Q: What does DFT-PBE give for WTi (space group Cmmm)?
A: The density of states within about 0.2 eV of the Fermi level is 1.402 states/eV per atom and the mean Fermi velocity is 3.967 10⁵ m/s.

Task: estimate the PBE+D3(BJ) result for GePb<sub>3</sub> (space group P-4m2) (at 2 GPa).
Answer: density of states within about 0.2 eV of the Fermi level 0.266 states/eV per atom

Q: What does DFT-PBE give for PtAl<sub>2</sub> (platinum dialuminide) (space group I4/mmm) (-3% biaxial strain in the (001) plane, other dimensions held)?
A: The density of states within about 0.2 eV of the Fermi level is 0.228 states/eV per atom, the mean Fermi velocity is 9.483 10⁵ m/s, the energy relative to the unstrained cell is 30.56 meV/atom and the mean in-plane stress, positive in tension is -11.46 GPa.

Q: What does rev-vdW-DF2 give for Cd<sub>2</sub>Sn<sub>2</sub>SSe<sub>3</sub> (space group Pm)?
A: The density of states within about 0.2 eV of the Fermi level is 0.116 states/eV per atom.

Task: estimate the DFT-PBE result for Pt<sub>3</sub>PdSiGe<sub>3</sub> (space group Pm) (-1.5% biaxial strain in the (001) plane, other dimensions held).
Answer: density of states within about 0.2 eV of the Fermi level 0.281 states/eV per atom

Task: estimate the DFT-PBE result for a two-dimensional structure of WNbSe<sub>3</sub>S.
Answer: density of states within about 0.2 eV of the Fermi level 0.656 states/eV per atom

Task: estimate the DFT-PBE result for BiCuSe<sub>2</sub> (space group R3m).
Answer: density of states within about 0.2 eV of the Fermi level 0.331 states/eV per atom and mean Fermi velocity 3.204 10⁵ m/s

Q: What does DFT-r2SCAN give for fcc nickel?
A: The density of states within about 0.2 eV of the Fermi level is 1.263 states/eV per atom, the mean Fermi velocity is 3.478 10⁵ m/s, the spin polarisation near the Fermi level is -77.39 % and the largest spin moment on one atom is 0.734 μB.
Experimentally, it has an ordered moment of 0.6 μB (for Ni, reduced to saturation at 0 K).